DFT results

## CaO, under biaxial strain of +3% in the (001) plane
DFT (PBEsol) results
calculated band gap: 3.42 eV
experiment: unstrained CaO (Fm-3m): band gap = 7.0 eV